| Crystal | Symmetry | Method | Remark | Result | observed |
|---|---|---|---|---|---|
| CuSO4·5H2O | P-1 | RPBE | it relaxed far from the starting structure | lattice constant a 6.139 Å; lattice constant b 6.466 Å; lattice constant c 12.475 Å; cell angle α 87.80 degrees; cell angle β 83.94 degrees; cell angle γ 74.12 degrees | a = 5.968, b = 6.096, c = 10.637 Å (single crystal, 100 K, single-crystal X-ray diffraction, on the paper's own axes) |
| Ce1 In5 Rh1 | P4/mmm | optB88-vdW | - | lattice constant a 4.705 Å; lattice constant c 7.574 Å | a = 4.652, c = 7.542 Å (x-ray diffraction) |
| Cs1 O3 V1 | Pbcm | revPBE+D3 | - | calculated least direct gap 3.13 eV | - |
| YAG (Y3Al5O12) | Ia-3d | revTPSS | - | lattice constant a 12.044 Å | a = 12.002 Å (garnet) |
| B1 Fe1 O4 Pb1 | Pnma | BEEF-vdW | - | isotropic shear modulus 28.0 GPa; isotropic Young's modulus 70.7 GPa; isotropic Poisson's ratio 0.262; elastic constant C11 42.1 GPa; elastic constant C12 22.9 GPa; elastic constant C13 53.9 GPa | - |
| rock-salt PbSe | Fm-3m | r²SCAN | - | formation energy -0.67 eV/atom | formation enthalpy = -103 kJ/mol (cubic) |
| xenotime YPO4 | - | HSEsol | - | volume 11.7 Å³/atom | volume = 11.87 Å³/atom (diffraction) |
| orthorhombic FeTe2 | - | vdW-DF-cx | - | formation energy -0.23 eV/atom | formation enthalpy = -17.2 kcal/mol (298 K) |